- AgCuBr6 in R-3: LDA (remark: without LO-TO splitting) ω_max(Γ) 210 1/cm
- ZrPd2 in Fddd: GGA-PBEsol (remark: without LO-TO splitting) ω_max(Γ) 209 1/cm
- TiO (titanium(II) oxide) in P-62m, biaxially strained by -2.4% in the (10-10) plane: r²SCAN (remark: without LO-TO splitting) ω_max(Γ) 609 1/cm
- TiSn2Te6 in P-31m: LDA (remark: doubtful: it relaxed to a cell whose proportions differ from the given one's by over 8%; without LO-TO splitting) ω_max(Γ) 225 1/cm
- Sc2PdCu2 in I4/mmm: GGA-PBEsol (remark: without LO-TO splitting) ω_max(Γ) 280 1/cm
- L12 trinickel silicide, shear strain of +2.25% between the [110] and [001] directions: HSE12s (remark: without LO-TO splitting) ω_max(Γ) 340 1/cm
- Cs2ZnGeCl6 in Fm-3m: LDA (remark: without LO-TO splitting) ω_max(Γ) 284 1/cm
- YNiB2 in Amm2: HISS (remark: without LO-TO splitting) ω_max(Γ) 1060 1/cm
- CdZn3O4 in P-4m2, under uniaxial strain of +1% in the [001] direction, other dimensions fixed: r²SCAN (remark: without LO-TO splitting) ω_max(Γ) 535 1/cm
- LiCa2AgBr6 in R3, under uniaxial strain of +3% in the [1-100] direction: r²SCAN (remark: without LO-TO splitting) ω_max(Γ) 226 1/cm
- Ca2MgS3 in P-3m1: SevenNet-0 (machine-learned potential) (remark: without LO-TO splitting) ω_max(Γ) 311 1/cm
- Ga4P2AsSb in P3m1, +2% uniaxial strain along [1-100]: GGA-PBEsol (remark: without LO-TO splitting) ω_max(Γ) 357 1/cm
- CuPtF6 in R-3, under uniaxial strain of +1% in the [0001] direction: SevenNet-0 (machine-learned potential) (remark: without LO-TO splitting) ω_max(Γ) 515 1/cm
- M'-type gadolinium orthotantalate: HSE (remark: without LO-TO splitting) ω_max(Γ) 820 1/cm
- PdMgSn in F-43m: LDA (remark: without LO-TO splitting) ω_max(Γ) 231 1/cm
- SrEuCu2As2 in P-3m1: GGA-PBEsol (remark: without LO-TO splitting) ω_max(Γ) 223 1/cm
- zinc blende cobalt mononitride, at a pressure of 3 GPa: r²SCAN (remark: without LO-TO splitting) ω_max(Γ) 655 1/cm
- Ba2Cu in P-3m1: PET-OMAD-S (machine-learned potential) (remark: without LO-TO splitting) ω_max(Γ) 106 1/cm
- MgLaScCd in F-43m: HSE (remark: without LO-TO splitting) ω_max(Γ) 211 1/cm
- Cu5Sn2 in P4/mmm: GGA-PBEsol (remark: without LO-TO splitting) ω_max(Γ) 211 1/cm
- yavapaiite-type BaZrP2O8: r2SCAN+D3(BJ) (remark: without LO-TO splitting) ω_max(Γ) 1195 1/cm
- BaCaN4 in C2, biaxially strained by -2% in the (001) plane: PET-OMat-S (machine-learned potential) (remark: without LO-TO splitting) ω_max(Γ) 1597 1/cm
- wurtzite aluminium nitride, biaxially strained by -1.5% in the (11-20) plane: GGA-PBEsol (remark: without LO-TO splitting) ω_max(Γ) 732 1/cm [lab value: AlN (F-43m): highest zone-centre phonon = 646 cm⁻¹ (film, infrared spectroscopic ellipsometry)]
- InGa2TeSe2 in P3m1, +1.2% biaxial strain in the (0001) plane: r2SCAN+D3(BJ) (remark: without LO-TO splitting) ω_max(Γ) 288 1/cm
- CaLa2Cd3 in P4/mmm: GGA-PBEsol (remark: without LO-TO splitting) ω_max(Γ) 155 1/cm
- BaAl2ZrO6 in P-3m1: GGA-PBEsol (remark: without LO-TO splitting) ω_max(Γ) 953 1/cm
- Ba3Sr3As2PBr3 in Cm: GGA-PBEsol (remark: without LO-TO splitting) ω_max(Γ) 215 1/cm
- CaCu4As2 in R-3m, +2.25% shear strain between [0001] and [1-100]: r²SCAN (remark: without LO-TO splitting) ω_max(Γ) 217 1/cm
- In2N in R-3m: PET-MAD-S 1.6 (machine-learned potential) (remark: without LO-TO splitting) ω_max(Γ) 271 1/cm
- CsIrS2 in P-3m1: r2SCAN+D3(BJ)-ATM (remark: without LO-TO splitting) ω_max(Γ) 346 1/cm
- Zn2Ge2P2SbAs in P1: MACE-MPA-0+D3(BJ) (machine-learned potential) (remark: without LO-TO splitting) ω_max(Γ) 350 1/cm
- NiSn in P6_3/mmc: HISS (remark: without LO-TO splitting) ω_max(Γ) 273 1/cm